DFT results

| Formula | Space group | Case | Method | Remark | Calculated band gap [eV] | experimental value |
|---|---|---|---|---|---|---|
| TiSiO4 | I-4 | +1% biaxial strain in the (110) plane | HSE06 hybrid DFT | - | 5.66 | - |
| rhombohedral Pt₃S₂Se₃Te | R3 | - | DFT (PBE) | - | 0.00 | - |
| rock-salt SrO | Fm-3m | - | GW (G0W0@PBE) | - | 4.93 | band gap = 5.7 eV |
| trigonal Al₂C₃N₃V₈ | P3m1 | on the lattice of Ti8Al2C3N3 | DFT (PBEsol) | - | 0.00 | - |
| orthorhombic disilicon dinitride oxide | Cmc2₁ | -3% biaxial strain in the (010) plane | HSE06 hybrid DFT | - | 7.11 | - |
| tetragonal NbO₈Si₂Y | I4̄m2 | - | HSE06@PBE | - | 4.86 | - |
| Na3VO4 | I-42m | - | HSEsol | - | 5.55 | - |
| rhombohedral ordered Sn₀.₅Ge₀.₅Se | R3̄m | +0.5% biaxial strain in the (0001) plane | HSEsol | doubtful: the step to a band edge, which was taken from another method's bands, may not hold here | 0.00 | - |